Calculations on the rubidium palladium fluoride Rb2PdF5 (P4/mmm) (at p = 5 GPa) with HSE yield a volume of 17 Å^3/atom. With HSE, we obtain for the rubidium gold chloride Rb2AuCl (Fm-3m) a volume of 35 Å^3/atom. Calculations on Si3GeSn2 (P3m1) with MACE-MPA-0 (machine-learned potential) yield a lowest optical phonon frequency at Γ (imaginary shown as negative) of 56.75 cm-1. Calculations on Ba2AuN (R-3m) with GGA-PBEsol yield a lowest optical phonon frequency at Γ (imaginary shown as negative) of 54.64 cm-1. With r²SCAN, we obtain for CaEu5Zn4Ga2 intermetallic (I4/mmm) a bulk modulus B_0 of 38 GPa. With TASK, we obtain for Cd2TeO (P-4m2) a calculated bandgap of 0.0 eV. Calculations on V2Ba2Se2OF2 (I4/mmm) with HSE (remark: not the ground state) yield a shear modulus (VRH average) of 41.50 GPa, a Young's modulus E in the Hill approximation of 103.1 GPa, an elastic constant C11 of 151.5 GPa, an elastic constant C12 of 49.23 GPa, an elastic constant C13 of 41.02 GPa and an elastic constant C33 of 74.11 GPa. Calculations on the aluminum niobium oxide AlNbO4 (P2/c) (under biaxial strain of +2% in the (100) plane, other dimensions fixed) with GGA-PBEsol yield a lowest optical phonon frequency at Γ (imaginary shown as negative) of 142.6 cm-1, an average high-frequency dielectric constant of 5.062 and a long-wavelength index of refraction (isotropic average) of 2.250. With r²SCAN, we obtain for MgScRhSn intermetallic (F-43m) a lowest optical phonon frequency at Γ (imaginary shown as negative) of 55.63 cm-1. Calculations on Zr6AgIn (Pm-3) with HSE yield a bulk modulus B_0 of 100 GPa. With HSE06+D3(BJ), we obtain for beta-As2Te3 (R-3m) (-0.8% biaxial strain in the (0001) plane) a calculated lowest direct band-gap energy E_dir of 0.317 eV, an E_strained − E_unstrained of 1.106 meV atom⁻¹ and a mean in-plane stress σ_∥ (positive = tensile) of -0.862 GPa. In experiments on unstrained As2Te3 (C2/m), the band gap is 1.0 eV (298 K). Calculations on TiVMoCu (F-43m) with GGA-PBEsol yield a density of states within about 0.2 eV of the Fermi energy of 1.220 states/eV per atom, a mean Fermi speed of 2.613 10⁵ m/s, a shear modulus (VRH average) of 56.38 GPa, a Young's modulus E in the Hill approximation of 153.9 GPa, an elastic constant C11 of 241.6 GPa and an elastic constant C12 of 163.0 GPa. With RS-DDH, we obtain for vacancy-ordered double perovskite PtCs2Br6 a calculated bandgap of 3.2 eV. Experiment gives it an optical gap of 1.88 eV (powder). Calculations on the scandium indium gallium nitride ScInGa2N4 (P2/m) (+2% axial strain in the [001] direction) with r²SCAN yield a maximum distance from N to its first-shell neighbors of 2.313 Å and an average transverse strain of -0.499 %. With GGA-PBEsol, we obtain for the lead strontium tantalum oxide Pb3SrTa2O9 (P63/m) an elastic constant C33 of 104.0 GPa, an elastic constant C44 of 13.45 GPa, a frequency of the highest optical mode at Γ in the computed cell of 791.5 cm-1, a Voigt-Reuss-Hill Poisson ratio ν_VRH of 0.394, a polycrystalline longitudinal elastic wave velocity v_l of 3.724 km/s and an aggregate shear-wave velocity V_S of 1.556 km/s. Calculations on the magnesium cadmium sulfide MgCd3S4 (C2/m) with HSE yield a volume of 20 Å^3/atom. With GGA-PBEsol, we obtain for TaGa2Al3 intermetallic (P-4m2) (using the HfGa2Al3 cell parameters) a calculated bandgap of 0.0 eV. With HSE, we obtain for Y2OH4 (R-3m) a θ_D from elastic constants of 568.4 K. Calculations on Si5C (P3m1) (-0.8% (0001) biaxial strain) with Tersoff (force field) (remark: without LO-TO splitting) yield a top zone-centre optical mode of 841 cm-1. With PET-OMat-S (machine-learned potential), we obtain for Ca2SF2 (P-3m1) ([0001]–[1-100] shear strain: +1.5%) an E_strained − E_unstrained of 0.565 meV atom⁻¹ and a shear component of the stress tensor of 0.676 GPa. Calculations on MgVGe (P4/nmm) (at 4 GPa) with PET-MAD-S 1.6 (machine-learned potential) yield a volume of 16 Å^3/atom. With HSE, we obtain for LaCo3Pd2 intermetallic (Cmmm) (remark: doubtful: the cells may be in different spin or electronic states, so their differences needn't come from the stated change) a density of states within about 0.2 eV of the Fermi energy of 0.314 states/eV per atom, a spin polarisation of the electronic states near the Fermi level of -15.54 % and a maximum local spin moment of 2.178 μ_B. Calculations on the zirconium niobium molybdenum nitride ZrNbMoN3 (P6322) with MACE-MPA-0 (machine-learned potential) (remark: without LO-TO splitting) yield a top zone-centre optical mode of 512 cm-1. With r²SCAN, we obtain for the vanadium tin oxide V3SnO8 (Immm) a volume of 10 Å^3/atom.